Compound	Method	Calculated band gap [eV]	experiment
rosiaite-type CaSb2O6	r²SCAN	3.6	band gap = 5.0 eV (powder, optical)